At the PET-OMat-S (machine-learned potential) level, orthorhombic Mg3Zn3S2Se4 [Pmn2_1, No. 31] (superlattice with a 2 + 2 repeat) shows a shear modulus (Hill average) of 21.74 GPa, a Young's modulus (Hill average) of 57.38 GPa, a Poisson's ratio (Hill average) of 0.320, a longitudinal speed of sound in a polycrystal of 4.680 km/s, a transverse speed of sound in a polycrystal of 2.410 km/s and an elastic Debye temperature of 278.6 K. At the PET-OMat-S (machine-learned potential) level, HfTiZr2N4 [P2/m] (2 + 2 superlattice) shows a shear modulus (Hill average) of 135.5 GPa, a Young's modulus (Hill average) of 342.5 GPa, a Poisson's ratio (Hill average) of 0.263, a longitudinal speed of sound in a polycrystal of 7.074 km/s, a transverse speed of sound in a polycrystal of 4.010 km/s and an elastic Debye temperature of 589.0 K. Experiment gives GaSb (F-43m) a shear modulus of 34.2 GPa (isotropic average of measured elastic constants), a Young's modulus of 76 GPa (cubic, 298 K), a C11 of 88.34 GPa (single crystal, 300 K), a C12 of 40.3 GPa (cubic), a C44 of 44.8 GPa (single crystal, 298 K, adiabatic) and a Poisson's ratio of 0.31 (zincblende). At the DFT-PBE level, gallium antimonide (GaSb) (remark: doubtful) shows a shear modulus (Hill average) of 27.71 GPa, a Young's modulus (Hill average) of 68.88 GPa, an elastic constant C11 of 71.06 GPa, an elastic constant C12 of 31.49 GPa, an elastic constant C44 of 34.72 GPa and a Poisson's ratio (Hill average) of 0.243. According to PET-OMAD-S (machine-learned potential), monoclinic gold copper tin antimonide (Au3CuSn2Sb2) [P2/m, No. 10] (superlattice with a 1 + 1 repeat) has a shear modulus (Hill average) of 23.02 GPa, a Young's modulus (Hill average) of 63.59 GPa, a highest zone-centre vibration of the computed cell of 186.6 cm⁻¹, a Poisson's ratio (Hill average) of 0.382, a longitudinal speed of sound in a polycrystal of 3.332 km/s and a transverse speed of sound in a polycrystal of 1.459 km/s. According to MACE-MPA-0 (machine-learned potential), La2Br3Cl3 [P-3] (2 + 2 superlattice) has a shear modulus (Hill average) of 15.17 GPa, a Young's modulus (Hill average) of 38.55 GPa, a Poisson's ratio (Hill average) of 0.271, a longitudinal speed of sound in a polycrystal of 3.333 km/s, a transverse speed of sound in a polycrystal of 1.869 km/s and an elastic Debye temperature of 199.7 K. According to PBEsol+D3(BJ), Janus SnSSe [P3m1] has a shear modulus (Hill average) of 25.27 GPa, a Young's modulus (Hill average) of 64.07 GPa, an elastic constant C11 of 125.5 GPa, an elastic constant C12 of 37.01 GPa, an elastic constant C13 of 25.04 GPa and an elastic constant C33 of 44.97 GPa. According to DFT-r2SCAN, cubic BaCl2 [Fm-3m] has a shear modulus (Hill average) of 13.00 GPa, a Young's modulus (Hill average) of 34.40 GPa, an elastic constant C11 of 55.71 GPa, an elastic constant C12 of 20.73 GPa, an elastic constant C44 of 10.64 GPa and a Poisson's ratio (Hill average) of 0.323. At the PET-OMat-S (machine-learned potential) level, tetragonal ordered Zr0.5Ti0.5CrN2 [P4/mmm, No. 123] (superlattice with a 1 + 1 repeat) shows a shear modulus (Hill average) of 120.3 GPa, a Young's modulus (Hill average) of 298.2 GPa, an elastic constant C11 of 367.3 GPa, an elastic constant C12 of 128.5 GPa, an elastic constant C13 of 83.08 GPa and an elastic constant C33 of 395.2 GPa. According to PET-OMAD-S (machine-learned potential), orthorhombic ordered WHf0.5Ti0.5O4 [Pmma, No. 51] (superlattice with a 2 + 2 repeat) has a shear modulus (Hill average) of 73.81 GPa, a Young's modulus (Hill average) of 200.3 GPa, a Poisson's ratio (Hill average) of 0.357, a longitudinal speed of sound in a polycrystal of 6.127 km/s, a transverse speed of sound in a polycrystal of 2.890 km/s and an elastic Debye temperature of 431.4 K. According to DFT-PBE, orthorhombic ordered Si0.5Ge0.5 [Pmma, No. 51] (superlattice with a 4 + 4 repeat) has a shear modulus (Hill average) of 54.55 GPa and a Young's modulus (Hill average) of 131.6 GPa. According to PET-OMat-S (machine-learned potential), hexagonal ordered Nb2Al0.5Ga0.5C [P-6m2, No. 187] (superlattice with a 1 + 1 repeat) has a shear modulus (Hill average) of 97.13 GPa, a Young's modulus (Hill average) of 244.0 GPa and a highest zone-centre vibration of the computed cell of 629.2 cm⁻¹. At the SevenNet-0 (machine-learned potential) level, trigonal gold aluminum lead oxide (Au2AlPbO4) [P-3m1, No. 164] (superlattice with a 1 + 1 repeat) shows a shear modulus (Hill average) of 27.89 GPa, a Young's modulus (Hill average) of 78.38 GPa, a highest zone-centre vibration of the computed cell of 695.1 cm⁻¹, a Poisson's ratio (Hill average) of 0.405, a longitudinal speed of sound in a polycrystal of 4.167 km/s and a transverse speed of sound in a polycrystal of 1.664 km/s. According to EAM (force field), monoclinic CoPtNi2 intermetallic [P2/m, No. 10] has a shear modulus (Hill average) of 65.42 GPa and a Young's modulus (Hill average) of 177.0 GPa. According to MACE-MPA-0 (machine-learned potential), PdPtGe2 [Pmc21] has a shear modulus (Hill average) of 42.24 GPa, a Young's modulus (Hill average) of 114.2 GPa, a highest zone-centre vibration of the computed cell of 213.3 cm⁻¹, a Poisson's ratio (Hill average) of 0.351, a longitudinal speed of sound in a polycrystal of 4.069 km/s and a transverse speed of sound in a polycrystal of 1.947 km/s. According to MACE-MPA-0 (machine-learned potential), PdPtGeSi [Pmc21] (1 + 1 superlattice) has a shear modulus (Hill average) of 51.49 GPa, a Young's modulus (Hill average) of 138.2 GPa, a highest zone-centre vibration of the computed cell of 331.1 cm⁻¹, a Poisson's ratio (Hill average) of 0.342, a longitudinal speed of sound in a polycrystal of 4.500 km/s and a transverse speed of sound in a polycrystal of 2.206 km/s. At the PET-OMat-S (machine-learned potential) level, rhombohedral Pb3CdSe2S2 [R-3m, No. 166] (superlattice with a 4 + 4 repeat) shows a shear modulus (Hill average) of 16.87 GPa, a Young's modulus (Hill average) of 45.66 GPa, an elastic constant C11 of 68.66 GPa, an elastic constant C12 of 44.64 GPa, an elastic constant C13 of 41.01 GPa and an elastic constant C33 of 77.39 GPa.